Computed values

According to PET-OMat-S (machine-learned potential), TiCo₂Zn₃ (space group Cmmm) has a bulk modulus of 123 GPa.
At the rev-vdW-DF2 level, C5N4 (space group R3c) (+2.25% shear strain between [1-100] and [11-20]) (remark: doubtful) shows a hole mass (harmonic mean over directions) of 2.929 m_e.
According to HSE06, Mg3Cd2HgSe6 (space group P3m1) has a volume of 27.7 Å³/atom.
At the EAM (force field) level, AgCu₈ (space group I4/mmm) shows a lowest optical phonon at the zone centre (negative if imaginary) of 50.22 cm⁻¹.
According to non-SCC DFTB (tight binding), orthorhombic tridymite (SiO₂) (space group C222₁) (-2% uniaxial strain along [100]) has a volume of 13.5 Å³/atom. Experiment gives unstrained SiO2 (C2221) a volume of 15.08 Å³/atom (diffraction).
At the PBEsol level, SrFeSn₂Ge (space group I4mm) shows an elastic constant C13 of 49.45 GPa, an elastic constant C33 of 107.9 GPa, an elastic constant C44 of 23.67 GPa, a largest spin moment on one atom of 0.735 μB, a Poisson's ratio (Hill average) of 0.324 and a longitudinal speed of sound in a polycrystal of 3.828 km/s.
According to RS-DDH, C₆H₂₂Br₄N₂Sn (space group P1̄) (at 3 GPa) has a calculated smallest direct gap of 6.527 eV.
At the HSE06 level, FeCo3Ni3 (space group P63/m) (-3.6% biaxial strain in the (0001) plane) shows a calculated band gap of 0.00 eV.